Calculated properties

- tetragonal In₂Cu₂BiSb (space group P-4m2, no. 115): DFT (LDA) (remark: without LO-TO splitting) maximum zone-center phonon frequency (no LO-TO splitting) 167 cm^-1
- cubic Lu₄P₃Bi (space group Pm-3m, no. 221): SOGGA11 (remark: without LO-TO splitting) maximum zone-center phonon frequency (no LO-TO splitting) 239 cm^-1
- monoclinic Mn₅Fe (space group Cm, no. 8): DFT-PBEsol (remark: without LO-TO splitting) maximum zone-center phonon frequency (no LO-TO splitting) 313 cm^-1
- Ga5P2AsSb2 (space group I-4m2): DFT-PBEsol (remark: without LO-TO splitting) maximum zone-center phonon frequency (no LO-TO splitting) 340 cm^-1
- cubic CoCu₃ (space group Pm-3m, no. 221): EAM (force field) (remark: without LO-TO splitting) maximum zone-center phonon frequency (no LO-TO splitting) 289 cm^-1
- tetragonal Pt₂RhAl₃ (space group P4/mmm, no. 123): BEEF-vdW (remark: without LO-TO splitting) maximum zone-center phonon frequency (no LO-TO splitting) 332 cm^-1
- tetragonal CO₂ (carbon dioxide) (space group P4₂/mnm, no. 136): rVV10 (remark: without LO-TO splitting) maximum zone-center phonon frequency (no LO-TO splitting) 2274 cm^-1; vs expt.: CO2 (alpha-CO2 (cubic), Pa-3): highest zone-centre phonon 2344 cm⁻¹ (film, 65 K, infrared transmission spectroscopy)
- tetragonal HgIn₂S₄ (mercury thioindate) (space group I-4, no. 82): PBEsol+D3 (remark: without LO-TO splitting) maximum zone-center phonon frequency (no LO-TO splitting) 332 cm^-1
- CBr4N2S3 (space group Pna21), at 3 GPa: r2SCAN+D3(BJ) (remark: without LO-TO splitting) maximum zone-center phonon frequency (no LO-TO splitting) 1345 cm^-1
- Zr2GaB (space group R-3m): SevenNet-l3i5 (machine-learned potential) (remark: without LO-TO splitting) maximum zone-center phonon frequency (no LO-TO splitting) 481 cm^-1
- tetragonal Yb₄P₂O (space group I4/mmm, no. 139): DFT-PBEsol (remark: without LO-TO splitting) maximum zone-center phonon frequency (no LO-TO splitting) 443 cm^-1
- wurtzite cadmium monoxide, +2% axial strain along [11-20] at fixed cross-section: AM05 (remark: without LO-TO splitting) maximum zone-center phonon frequency (no LO-TO splitting) 420 cm^-1; vs expt.: unstrained CdO (rocksalt, Fm-3m): highest zone-centre phonon 262 cm⁻¹ (infrared measurements)
- monoclinic FePt₂Ni₈ (space group C2/m, no. 12): EAM (force field) (remark: without LO-TO splitting) maximum zone-center phonon frequency (no LO-TO splitting) 296 cm^-1
- Ca3Ga4Al2 (space group C2/m): PET-MAD-S 1.6 (machine-learned potential) (remark: without LO-TO splitting) maximum zone-center phonon frequency (no LO-TO splitting) 310 cm^-1
- ScInPbCl6 (space group P312): DFT (r2SCAN) (remark: without LO-TO splitting) maximum zone-center phonon frequency (no LO-TO splitting) 272 cm^-1
- ZrAgGe (space group P4/nmm): MACE-MPA-0 (machine-learned potential) (remark: without LO-TO splitting) maximum zone-center phonon frequency (no LO-TO splitting) 207 cm^-1
- AgZnInSe3 (space group Cm): SOGGA (remark: without LO-TO splitting) maximum zone-center phonon frequency (no LO-TO splitting) 231 cm^-1
- tetragonal CsO2 (space group I4/mmm), +2.4% biaxial strain in the (001) plane, other dimensions held: optB88-vdW (remark: without LO-TO splitting) maximum zone-center phonon frequency (no LO-TO splitting) 1111 cm^-1; vs expt.: unstrained CsO2 (I4/mmm): highest zone-centre phonon 1136 cm⁻¹ (single crystal, Raman)
- rhombohedral ordered GaAs₀.₈Sb₀.₂ (space group R-3m, no. 166): PET-OMAD-S (machine-learned potential) (remark: without LO-TO splitting) maximum zone-center phonon frequency (no LO-TO splitting) 158 cm^-1
- tetragonal PtMn₈ (space group I4/mmm, no. 139): PET-OMat-S (machine-learned potential) (remark: without LO-TO splitting) maximum zone-center phonon frequency (no LO-TO splitting) 251 cm^-1
- monoclinic Ir₂Co₈Ni (space group C2/m, no. 12): PET-OMat-S (machine-learned potential) (remark: without LO-TO splitting) maximum zone-center phonon frequency (no LO-TO splitting) 250 cm^-1
- rhombohedral Cd₆Au (space group R-3, no. 148): HSE12s (remark: without LO-TO splitting) maximum zone-center phonon frequency (no LO-TO splitting) 133 cm^-1
- orthorhombic Ti₃C₂N (space group Immm, no. 71): PET-OMat-S (machine-learned potential) (remark: without LO-TO splitting) maximum zone-center phonon frequency (no LO-TO splitting) 662 cm^-1
- SrMgAg5 (space group I-4m2): DFT-PBEsol (remark: without LO-TO splitting) maximum zone-center phonon frequency (no LO-TO splitting) 270 cm^-1